Within HSE03, an atomically thin sheet of InS is found to have a calculated band gap of 2.62 eV.
trigonal CuAlO₂ [P3m1] was studied in LDA, where its calculated band gap equals 0.00 eV.
An atomically thin sheet of GeBrI (parallel bilayer, I-on-Ge stacking) was studied in LDA, where its calculated band gap equals 1.81 eV.
rhombohedral AgTaO₃ [R-3c] was studied in GGA-PBEsol, where its calculated band gap equals 1.71 eV.
MoO3 [P4/nmm] was studied in SCAN (remark: doubtful: the gap is so narrow that the bands may be crossed or inverted), where its calculated band gap equals 0.10 eV. Experiment gives MoO3 (Pnma) an optical gap of 3.05 eV (approximate).
PdBr2 [C2/c] was studied in B3LYP, where its calculated band gap equals 2.00 eV.
Ga3AlSb4 [Amm2] was studied in HSE06@PBE, where its calculated band gap equals 0.80 eV.
Within LDA (VWN), an atomically thin sheet of VTe₂ is found to have a calculated band gap of 0.00 eV.
W2S3Se [P3m1] was studied in HSE06@PBE, where its calculated band gap equals 1.27 eV.
Within HSE06@PBE, monoclinic ZrBr₂Cl₂ [P2] (superlattice, 2/2 stacking) is found to have a calculated band gap of 4.29 eV.
orthorhombic ordered GeS₀.₅Te₀.₅ [Pmc2₁] was studied in GW (G0W0@PBE), where its calculated band gap equals 1.19 eV.
Mg3In3SiGe [Pm] (1 + 1 superlattice) was studied in r2SCAN+D3(BJ), where its calculated band gap equals 0.00 eV.
An atomically thin sheet of TiS₂ (parallel bilayer, S-on-Ti stacking) was studied in LDA (VWN), where its calculated band gap equals 0.00 eV.
orthorhombic ordered Ta₀.₅Nb₀.₅Ga₃ [Cmmm] (superlattice, 1/1 stacking) was studied in GGA-PBEsol, where its calculated band gap equals 0.00 eV.
Li2TeO3 [Cc] was studied in LDA, where its calculated band gap equals 2.62 eV.
Within r²SCAN, orthorhombic Ta₃Nb₃C₂N₄ [Pmm2] (superlattice, 1/1 stacking) is found to have a calculated band gap of 0.00 eV.
Within GGA-PBE, an atomically thin sheet of CdI₂ (two monolayers stacked with a 180° twist, iodine above iodine) is found to have a calculated band gap of 2.32 eV.
A sheet of PtSe2 (two layers, parallel, Se over a deeper Se) was studied in HSE06, where its calculated band gap equals 0.58 eV.
Within GGA-PBE, Ta2W2GeSi7 [Pm] (2 + 2 superlattice) is found to have a calculated band gap of 0.00 eV.
matlockite-type BaFI [P4/nmm] was studied in WC, where its calculated band gap equals 4.30 eV.
rhombohedral CuTaO₃ [R-3c] was studied in GGA-PBE, where its calculated band gap equals 0.72 eV. As measured, it has a band gap of 2.23 eV (powder, diffuse reflectance).
Within HSE06, an atomically thin sheet of PtSSe (two monolayers stacked with a 180° twist, selenium above selenium) is found to have a calculated band gap of 1.33 eV.
Within PBE+D3(BJ), a sheet of Ga2TeSe (two layers, turned 180°, Te over a hollow) is found to have a calculated band gap of 0.91 eV.
An atomically thin sheet of Zn₂AsBr (two monolayers stacked with a 180° twist, bromine above bromine) was studied in HSEsol, where its calculated band gap equals 0.53 eV.
Within HSE06@PBE, cubic K₂SeBr₆ [Fm-3m] is found to have a calculated band gap of 2.43 eV.
zinc-blende GaSb [F-43m] was studied in AM05, where its calculated band gap equals 0.00 eV. When it is measured, the band gap is 0.72 eV (cubic, 300 K).
An atomically thin sheet of ordered In₀.₅Ga₀.₅S (parallel-stacked bilayer with S in the hollow position) was studied in HSE06, where its calculated band gap equals 2.38 eV.
NaCl-type MgSe was studied in GW (G0W0@PBE), where its calculated band gap equals 2.89 eV. As measured, MgSe (zincblende, F-43m) has a band gap of 4.0 eV.
Within HSE06@PBE, monoclinic ordered Ga₀.₅Al₀.₅As [Cm] is found to have a calculated band gap of 1.95 eV.
monoclinic Ga₂AlInO₆ [Cm] (superlattice, 1/1 stacking) was studied in LAK, where its calculated band gap equals 3.28 eV.
Within HSE06, an atomically thin sheet of Zn₂PBr (180°-twisted bilayer, Br-on-Zn stacking) is found to have a calculated band gap of 0.94 eV.
Within GGA-PBE, A15 Nb₃Ir is found to have a calculated band gap of 0.00 eV. As measured, it has a band gap of 0 eV (a metal, no gap).